r2SCAN+rVV10 with independent particles and HSE06's gap, at 589 nm predicts that fluorite-type SrCl2 [Fm-3m] (on the r2SCAN+rVV10 structure) has an optical index n of 1.71 and a birefringence of 0.000. In experiments on it, the refractive index is 1.65 (at 589 nm).
r2SCAN with independent particles and G0W0's gap predicts that strontium dinitrate (Sr(NO3)2) [Pa-3] (on the r2SCAN structure) has a high-frequency dielectric constant of 2.43. As measured, Sr(NO3)2 (Pa-3) has an electronic permittivity of 2.46.
HLE17 predicts that AgBiP2Se6 [R-3] (on the r2SCAN+rVV10 structure) has a theoretical direct band gap of 1.72 eV. In experiments on it, the smallest direct gap is 1.67 eV (at 20 K, by thermoreflectance, on a thin flake).
rev-vdW-DF2 predicts that nickelphosphide (trinickel phosphide) has a formation enthalpy of -0.4 eV/atom. In experiments on it, the formation enthalpy is -210 kJ/mol, or -0.54 eV/atom (298 K, thermochemical tables).
HSEsol predicts that rutile-type manganese difluoride has a compression modulus of 99 GPa. When it is measured, the bulk modulus is 89.81 GPa (rutile, 298 K, adiabatic, Hill average from single-crystal elastic constants, ultrasonic pulse).
HSE06+D3 predicts that AuTeI [P21/c] has a theoretical direct band gap of 1.40 eV. Experiment gives it an optical gap of 0.9 eV (approximate value, spectral reflectance).
SCAN predicts that wolframite-type manganese(II) tungstate (remark: in its own antiferromagnetic order) has a net spin moment of 0.0 μ_B/atom.
revPBE+D3 gives Ir2Ce [Fd-3m] a Ce spin moment of 0.00 μ_B.